Calculated properties

At the GAM level, a trigonal KLiRhF6(11-20) slab in P312, no. 149 (7.8 Å slab) shows a largest on-site spin moment of 0.677 μB. At the r2SCAN+rVV10 level, triclinic Hf2Pt8AlNi5 in P1, no. 1 (widely separated impurity pair) (remark: doubtful) shows a total magnetic moment per cell of 8.974 μB. According to HSE06, Se-site Ga (GaSe) in monoclinic AuCuSeS3 in P2_1/m, no. 11 (x_Ga = 12.5%) (remark: doubtful) has a total magnetic moment per cell of 1 μB. In the lab, USbSe (P4/nmm) shows a saturation moment per atom of 0.56 μB (5 K, spontaneous moment from easy-axis magnetisation). At the LDA level, tetragonal USbSe in P4/nmm, no. 129 shows a net magnetization of 0.8 μ_B/atom.